magnesium germanium nitride (R3m, No. 160), +0.5% uniaxial strain along [0001] by PET-MAD-S 1.6 (machine-learned potential) (remark: without LO-TO splitting) -> ω_max(Γ) 848 1/cm
SnGe5Si2 (P3m1) by PBEsol -> formation energy from the elements 0.06 eV atom⁻¹
CaTlN (P4/nmm, No. 129) by optB88-vdW -> N(E) within ~0.2 eV of EF 0.170 states/eV per atom
Rb2SBr4I2 (C2/m, No. 12) by HSE06 (remark: doubtful) -> CBM effective mass 0.30 m0
MoNb2TaC4 (Pmm2) by r2SCAN -> formation energy from the elements -0.51 eV atom⁻¹
Ir3PtCu4 (P4/mmm, No. 123), on the lattice of Ir3PtAl4 by PBEsol -> N(E) within ~0.2 eV of EF 1.625 states/eV per atom
ZnN6 (P2_1/c, No. 14), +1.5% biaxial strain in the (100) plane by CHGNet 0.3.0+D3(BJ) (machine-learned potential) -> frequency of the lowest Γ-point optical mode (negative values denote imaginary frequencies) -37.58 1/cm
PtNi3Ge2Si2 (Amm2, No. 38) by r2SCAN -> formation energy from the elements -0.29 eV atom⁻¹
PbSbO2I (I4mm) by PBEsol -> frequency of the lowest Γ-point optical mode (negative values denote imaginary frequencies) 62.98 1/cm, average lattice thermal conductivity at 300 K 2.117 W/m-K, phonon thermal conductivity perpendicular to the c-axis at 300 K 2.861 W/m-K, c-axis phonon thermal conductivity κph at T = 300 K 0.629 W/m-K, average κL at 300 K (isotopically pure) 2.118 W/m-K
gamma-tellurium dioxide, -3.6% uniaxial strain along [100] by AM05 -> computed direct band gap 3.086 eV [experiment: unstrained TeO2 (alpha-TeO2 (paratellurite), P41212): smallest direct gap 3.79 eV (powder, diffuse reflectance spectroscopy)]
CaAl2C2 (P-3m1, No. 164), at 8 GPa by r2SCAN -> unit-cell parameter a 3.404 angstrom, unit cell dimension c 6.123 angstrom, crystallographic density Dx 3.190 g/cc, mean nearest-neighbor separation 2.145 angstrom, shortest C–X distance (X in the first shell) 2.022 angstrom, d_max from C to its first coordination shell 2.133 angstrom
TaNbCo3Cu (R3m, No. 160) by SevenNet-l3i5 (machine-learned potential) -> K0 215 GPa
RbO2Cl (Cmcm), +0.5% biaxial strain in the (001) plane by PBEsol -> ⟨ε∞⟩ 2.578, n∞ (orientational average) 1.606
ScGa2Al2N5 (R3m, No. 160), +1% biaxial strain in the (0001) plane, other dimensions held by HSE06 -> computed direct band gap 3.666 eV, strain energy 3.297 meV/atom, mean in-plane stress σ∥ (positive = tensile) 4.474 GPa
AuFe2Zn (P4/mmm, No. 123) by HSE06 -> net magnetic moment μ 1.54 μ_B/atom
FrCsTiCl6 (F-43m, No. 216) by PET-MAD-S 1.6 (machine-learned potential) (remark: without LO-TO splitting) -> ω_max(Γ) 321 1/cm
Nb2Pd (I4/mcm, No. 140), on the lattice of Nb2Ni by HSE12 -> frequency of the lowest Γ-point optical mode (negative values denote imaginary frequencies) 61.02 1/cm
In2CN2O2 (P63/mmc) by WC -> CBM effective mass 0.43 m0
Mo2CuRh (Pmm2, No. 25) by PET-OMat-S (machine-learned potential) -> K0 222 GPa
Fe7Al2 (P-3m1, No. 164), at 3 GPa by r2SCAN+rVV10 -> net magnetic moment μ 1.88 μ_B/atom
Al2TeSe4 (I4/m, No. 87) by r2SCANh (remark: doubtful: it includes the strain energy of another functional's geometry) -> ΔH_mix relative to Al2Se5 (I4/m) and Al2Te5 (I4/m) -120.1 meV/atom
FrRbAg2Te2 (P-3m1, No. 164), on the lattice of FrKAg2Te2 by PET-MAD-S 1.6 (machine-learned potential) -> frequency of the lowest Γ-point optical mode (negative values denote imaginary frequencies) 35.32 1/cm
Sn3TeSe8 (R-3m), +2.25% shear strain between [11-20] and [0001] by LDA -> computed electronic band gap 0.00 eV
cadmium telluride, +1% uniaxial strain along [001] by LDA -> average volume per atom 33.3 Å³/atom [experiment: unstrained CdTe (F-43m): volume 34.01 Å³/atom (diffraction)]